Calculated properties

CdAlAsSe [R3m, rhombohedral] by LAK (remark: doubtful: it includes the strain energy of another functional's geometry) → formation energy -0.67 eV per atom
Zr3Sc3Sn2 [Fmmm, orthorhombic] by PET-MAD-S 1.6 (machine-learned potential) → bulk modulus 76 GPa
Sc2CoSiGe [C2/m] by PBEsol → density of states within about 0.2 eV of the Fermi level 0.636 states/eV per atom
SrSc2S3O [Cmc2_1, orthorhombic] by vdW-DF → computed band gap 0.93 eV
Lu2Si2O7 [P2_1/c, monoclinic], (010) surface plane, thickness t = 10.6 Å by PBEsol+D3 → computed band gap 4.02 eV [measured: bulk Lu2Si2O7 (C2/m): optical gap 7.15 eV (10 K, exciton peak in synchrotron VUV luminescence excitation)]
PuOBr [P4/nmm], (100) surface, 6.1 Å film by optPBE-vdW (remark: doubtful: it includes the strain energy of another functional's geometry) → surface energy 0.87 J/m²
Sc3ZrSn2N2 [P3m1, trigonal], Mo_Zr defect, 1 out of 4 by BEEF-vdW (remark: doubtful: it includes the strain energy of another functional's geometry) → substitution energy 2.24 eV
Hf2VS6 [R-3, rhombohedral], isolated sheet, 1 layer thick by rVV10 → formation energy -1.31 eV per atom
Ti2Ag [I4/mmm, tetragonal], (101) surface plane, thickness t = 8.4 Å by HSE06 (remark: doubtful: it includes the strain energy of another functional's geometry) → surface energy 2.07 J/m²
Pd4Cu5 [Immm, orthorhombic], (001) surface plane, thickness t = 10.6 Å by PBEsol → density of states within about 0.2 eV of the Fermi level 0.587 states/eV per atom
In5Al2P5Sb2 [R3m] by HSE06 (remark: doubtful: it includes the strain energy of another functional's geometry) → formation energy -0.31 eV per atom
TiIrGe [P-6m2, hexagonal], Sb_Ge defect, 1 out of 12 by optB88-vdW → density of states within about 0.4 eV of the Fermi level 0.644 states/eV per atom
Cu7GaAl4 [P-1, triclinic], V_Al^{0} defect (next to 3 Al, 8 Cu and 1 Ga), 24-atom supercell by HSE06 (remark: doubtful) → density of states within about 0.4 eV of the Fermi level 0.195 states/eV per atom
CuInTe2 [I-42d], Ga substituting for Cu, 1 in 8 by PBE0 (remark: doubtful) → net spin moment of the cell 0.000 μB
GaAlSb2 [C222, orthorhombic], Se_Sb defect, 1 out of 16 by HSE06 (remark: doubtful: it includes the strain energy of another functional's geometry) → substitution energy -0.39 eV
L12 NbRu3 [Pm-3m], Lu substituting for Nb, 1 in 8 by AM05 (remark: doubtful: it includes the strain energy of another functional's geometry) → substitution energy 1.02 eV
In6NPAs4 [C2, monoclinic], Fe_In defect (site 3 of 3), 1 out of 24 by r2SCAN (remark: doubtful: the moment doesn't fit the electron count, so bands are partly filled on this k-mesh) → net spin moment of the cell 4.75 μB, largest spin moment on one atom 3.467 μB
V3Rh5 [Amm2], neutral Rh vacancy (site 2 of 3), 32-atom cell by PBEsol → density of states within about 0.4 eV of the Fermi level 1.060 states/eV per atom, spin polarisation near the Fermi level 0.12 %, net spin moment of the cell 0.283 μB, largest spin moment on one atom 0.327 μB
Sr7Au3 [P6_3mc, hexagonal], Ba_Sr defect (site 1 of 3), x_Ba = 3.57% by rev-vdW-DF2 → density of states within about 0.4 eV of the Fermi level 0.746 states/eV per atom
cubic Laves phase YbIr2, Yb_Ir^{0} defect, 24-atom supercell by HSE06 → density of states within about 0.4 eV of the Fermi level 0.394 states/eV per atom
cubic CuRh2O4, S_O defect, 1 out of 16 by SevenNet-0 (machine-learned potential) → substitution energy 1.50 eV
Ba3Sr [Cmcm, orthorhombic], (001) surface plane, thickness t = 10.3 Å by r²SCAN+SOC (remark: doubtful: it includes the strain energy of another functional's geometry) → surface energy 0.34 J/m²
TiO [P-62m], Pd substituting for Ti (6-fold site), 1 in 18 by r2SCAN → density of states within about 0.4 eV of the Fermi level 0.274 states/eV per atom
Ti2CoCu [Fm-3m, cubic] by vdW-DF3-opt2 → density of states within about 0.2 eV of the Fermi level 1.159 states/eV per atom, mean Fermi velocity 2.532 10⁵ m/s